Simulation summary

Ta2TiVC4 (space group C2/m) by r²SCAN (remark: doubtful: it includes the strain energy of another functional's geometry) → heat of formation -0.8 eV atom⁻¹
cadmium scandium oxide Cd3Sc2O6 (space group R3m, no. 160) by SevenNet-0 (machine-learned potential) → incompressibility 120 GPa
sinoite (disilicon dinitride oxide), -1% biaxial strain parallel to (100) by MACE-MPA-0 (machine-learned potential) → mean atomic volume 12 Å^3/atom [observed: unstrained Si2N2O (Cmc21): volume 11.76 Å³/atom (diffraction)]
KLaSiS4 (space group P21/m), +2.4% biaxial strain in the (001) plane, other dimensions held by HSE06@PBE → computed Eg (direct) 4.113 eV
Mn3BPO7 (space group Cm, no. 8) by PBE+U → mean atomic volume 12 Å^3/atom
Ac2ZnSn intermetallic (space group Fm-3m, no. 225), -1% biaxial strain parallel to (001) by MACE-MPA-0 (machine-learned potential) (remark: without LO-TO splitting) → highest optical phonon frequency at Γ 104 cm^-1
BiPb2TaO6 (space group Pmm2) by MACE-MPA-0 (machine-learned potential) → heat of formation -1.9 eV atom⁻¹
ThFe2 intermetallic (space group Fd-3m, no. 227), pressurized to 9 GPa by r²SCAN+rVV10 → DOS within ~0.2 eV of EF 1.035 states/eV per atom, near-EF spin polarization -48.33 %, maximum local spin moment 2.289 μ_B
BN (space group F-43m), at 6 GPa by SevenNet-l3i5 (machine-learned potential) → mean atomic volume 6 Å^3/atom [observed: BN (F-43m) at ambient pressure: volume 5.91 Å³/atom (diffraction)]
Cs2Co3N2S (space group P6/mmm, no. 191) by revPBE → DOS within ~0.2 eV of EF 0.901 states/eV per atom, near-EF spin polarization -30.99 %, maximum local spin moment 1.799 μ_B
gadolinium lutetium oxide GdLuO3 (space group P3m1, no. 156) by r²SCAN → magnetic moment 1.4 μB per atom
Al4PAs3 (space group Pmm2), +1.5% biaxial strain in the (001) plane by GGA-PBEsol → mean atomic volume 23 Å^3/atom